First-principles data

formula, symmetry, functional, result, lab value
Na2SnTeO6, R-3, MACE-MPA-0 (machine-learned potential), V/N 12.1 Å3/atom, Na2SnTeO6 (P21/c): volume = 11.35 Å³/atom (diffraction)
TaPt, "P4/mmm, #123", RPA@r²SCAN, formation energy -0.67 eV/atom, -
Mg6GeO8, Fm-3m, r2SCAN, "⟨ε_∞⟩ 2.995; n_avg (long-wavelength limit, mean over directions) 1.731; signed birefringence (n_ε − n_ω) 0.000", -
Ag2ScBSe4, I-4, PBEsol, Debye temperature derived from elastic moduli 171.5 K, -